HoCoB5O10 (P21/c); r2SCAN+U; volume: 8.8 Å³/atom; vs experiment: volume = 8.87 Å³/atom (diffraction)
Y2HfSe5 (Pnma); r2SCAN; electrons per atom (filled shells, Y 4d): 1.8; electrons per atom (filled shells, Hf 5d): 2.6; electrons per atom (filled shells, Se 4p): 4.6; band centre from the valence band top (filled shells, Se 4p): -2.61 eV